Calculated properties

Task: estimate the r²SCAN result for Ta₅Nb₄ (Fmmm).
Answer: bulk modulus 191 GPa

Task: estimate the r²SCAN result for BaNiGe (P2₁3).
Answer: Drude plasma energy ħΩ_p 2.20 eV, v_F,rms 4.33 ×10⁵ m/s and ρλ 44.5 ×10⁻¹⁶ Ω m²

Task: estimate the r²SCAN result for V₆GaSi (Amm2).
Answer: volume per atom 13 Å3/atom

Q: What does r²SCAN give for SrRh2Al3 (Cmcm)?
A: The Drude plasma energy ħΩ_p is 3.43 eV, the v_F,rms is 4.87 ×10⁵ m/s, the ρλ is 21.6 ×10⁻¹⁶ Ω m², the lowest plasma frequency ω_p is 3.08 eV, the plasma frequency along the direction where it is highest is 3.74 eV and the product of bulk resistivity and mean free path (ρ_0λ) along the optimal axis is 18.3 ×10⁻¹⁶ Ω m².

Q: What does r²SCAN give for MgAuGa (P-62m)?
A: The density of states at the Fermi energy is 0.27 per eV per atom.

Task: estimate the r²SCAN result for MnFeIrGa (F-43m).
Answer: modulus of rigidity 68.6 GPa, elastic modulus (E) 181 GPa, Poisson ratio 0.32, D_calc 11.7 g/cm^3, incompressibility K 166 GPa and elastic anisotropy index Aᵁ 4.2

Q: What does r2SCAN+rVV10 give for C₁₅H₁₂BrN₃O (P-1)?
A: The principal EFG component V_zz at the O site is -18.0 ×10²¹ V/m², the O-site field-gradient asymmetry parameter is 0.31, the absolute value of the nuclear quadrupole coupling constant of oxygen is 11.1 MHz, the highest-frequency O NQR line is 3.28 MHz, the principal EFG component V_zz at the Br site is 71.9 ×10²¹ V/m² and the Br-site field-gradient asymmetry parameter is 0.11.

Task: estimate the r²SCAN result for TiVPtZn (F-43m).
Answer: magnetic moment per atom 0.8 μ_B/atom

Task: estimate the r²SCAN result for Mg₅Pd₄Al₄ (I4/m).
Answer: volume per atom 17 Å3/atom

Task: estimate the r²SCAN result for Nb₄Ge₂C (Pbam).
Answer: lightness in the CIE L*a*b* color space 77, a* value 0.00, b* (CIELAB color) 0.00 and C* (CIELAB color) 0.00

Q: What does r2SCAN+rVV10 give for LaRhSb₂ (P4/nmm)?
A: The density of states at the Fermi energy is 0.60 per eV per atom.

Task: estimate the r²SCAN result for MgPt₉Sn₂ (P4/mmm).
Answer: imaginary dielectric function ε_2 (interband only) at 3 eV 16 and imaginary dielectric function ε_2 (interband only) at 5 eV 7.2

Task: estimate the r²SCAN result for LaAc(BO₃)₂ (C2/c).
Answer: theoretical minimum vertical gap between the valence and conduction bands 5.36 eV and theoretical E_g^SOC 5.14 eV

Q: What does r2SCAN+rVV10 give for BaCuAsSe₃ (P2₁/m)?
A: The CBM effective mass is 0.30 mₑ.

Task: estimate the r²SCAN result for Mn₂₃B₂C₄ (Imm2).
Answer: shortest Mn–C bond length 2.03 Å, shortest Mn–B bond length 2.13 Å and Mn–Mn nearest-neighbor distance 2.34 Å

Q: What does r2SCAN+rVV10 give for Rb₂Cr₂US₆ (C2/m)?
A: The effective hole mass parallel to a is 1.9 mₑ and the m*_h,b is 33 mₑ.

Q: What does r²SCAN give for Nb₅VMo₄ (P4/mmm)?
A: The elastic tensor component C11 is 347 GPa, the elastic tensor component C12 is 114 GPa, the elastic tensor component C13 is 127 GPa, the elastic tensor component C33 is 334 GPa, the elastic tensor component C44 is 43.2 GPa and the elastic tensor component C66 is 48.7 GPa.

Task: estimate the r²SCAN result for Sc4Ru3Ag (R-3m).
Answer: volume per atom 17 Å3/atom

Q: What does r²SCAN give for τ-phase Tm₂Ni₂₁B₆?
A: The modulus of rigidity is 87.0 GPa, the elastic modulus (E) is 231 GPa, the Poisson ratio is 0.33, the D_calc is 9.27 g/cm^3, the incompressibility K is 222 GPa and the elastic anisotropy index Aᵁ is 0.02.

Task: estimate the r²SCAN result for BaCa₂Cu₂Ge₂ (R-3m).
Answer: modulus of rigidity 26.8 GPa, elastic modulus (E) 66.6 GPa, Poisson ratio 0.24, D_calc 4.72 g/cm^3, incompressibility K 40.2 GPa and elastic anisotropy index Aᵁ 0.62

Task: estimate the r2SCAN + SOC result for La₃Mo₄O₁₆F (P-1).
Answer: spin splitting ΔE_VB 0.00 meV, valence-band spin-splitting coefficient α 0.00 eV Å, conduction-band spin splitting Δ_c 0.00 meV and linear spin-splitting coefficient of the conduction band 0.00 eV Å

Q: What does r2SCAN+rVV10 give for Rb₂SnTe₂Se (P-1)?
A: The shortest Sn–Se bond length is 2.61 Å, the shortest Sn–Te bond length is 2.68 Å and the shortest Rb–Te bond length is 3.59 Å.

Task: estimate the r²SCAN result for VNi9Al2 (P4/mmm).
Answer: fractional change in magnetic moment per fractional change in volume 1.82 and incompressibility K 215 GPa

Q: What does r²SCAN give for LiCuRuF₆ (Pc)?
A: The depth of the other spin channel's band edge below the valence band maximum is 0.61 eV and the conduction band edge splitting ΔE_c between spin channels is 1.79 eV.

Q: What does r²SCAN give for BaLa₇Mg₅Nb₃O₂₄ (Cm)?
A: The CBM effective mass is 3.10 mₑ.

Task: estimate the r²SCAN result for Mn₃RuN (Pmmm).
Answer: fractional change in magnetic moment per fractional change in volume 1.01 and incompressibility K 145 GPa

Q: What does r²SCAN give for Nb₅AlSn₂ (I4/mcm) (remark: metallic, and in good metals electrons carry most of the heat)?
A: The bulk/shear modulus ratio is 2.03, the longitudinal wave speed c_L is 5.78 km/s, the sound velocity v_T (shear mode) is 3.15 km/s, the mean sound velocity v_m is 3.52 km/s, the Debye temperature T_D is 396 K and the amorphous limit of the lattice thermal conductivity is 0.96 W/mK.
In the lab, it shows a Debye temperature of 340 K (tetragonal W5Si3-type, ceramic, calorimetric, low-temperature specific heat).

Q: What does r2SCAN+U shifted to the HSE06 gap give for AcCo2PaO6 (R-3)?
A: The direct-transition absorption onset at α = 1 × 10⁴ cm⁻¹ is 4.36 eV, the theoretical absorption onset relative to the band gap is 0.47 eV, the direct-transition absorption onset at α = 10 × 10⁴ cm⁻¹ is 4.97 eV, the α at 589 nm (direct transitions only) is 0.00 per μm and the photovoltaic efficiency limit of a 0.5 μm film from direct optical transitions is 0.0 %.

Task: estimate the r²SCAN result for Pd₉PtZn₂ (P4/mmm).
Answer: volume-specific absorption cross-section σ_abs/V of a small sphere in H₂O (400–700 nm) 17 μm²/μm³ and volume-specific absorption cross-section σ_abs/V of a small sphere in H₂O (700–1350 nm) 2.9 μm²/μm³

Q: What does r2SCAN+U give for Ni3Nb(PO4)4 (Pm)?
A: The Drude plasma energy ħΩ_p is 0.29 eV, the v_F,rms is 0.80 ×10⁵ m/s, the ρλ is 538 ×10⁻¹⁶ Ω m², the lowest plasma frequency ω_p is 0.06 eV, the plasma frequency along the direction where it is highest is 0.35 eV and the product of bulk resistivity and mean free path (ρ_0λ) along the optimal axis is 339 ×10⁻¹⁶ Ω m².

Q: What does r2SCAN+U give for KUCl₄ (C2/c)?
A: The effective DOS N_v (T = 300 K) is 8.1e+19 per cm³, the energy separation to the next valence band of the same spin is 0.08 eV and the splitting between the highest spin-up and highest spin-down valence states is 2.27 eV.

Task: estimate the r2SCAN + SOC result for Na3BiCd2O6 (C2/m).
Answer: spin splitting ΔE_VB 0.00 meV, valence-band spin-splitting coefficient α 0.00 eV Å, conduction-band spin splitting Δ_c 0.00 meV and linear spin-splitting coefficient of the conduction band 0.00 eV Å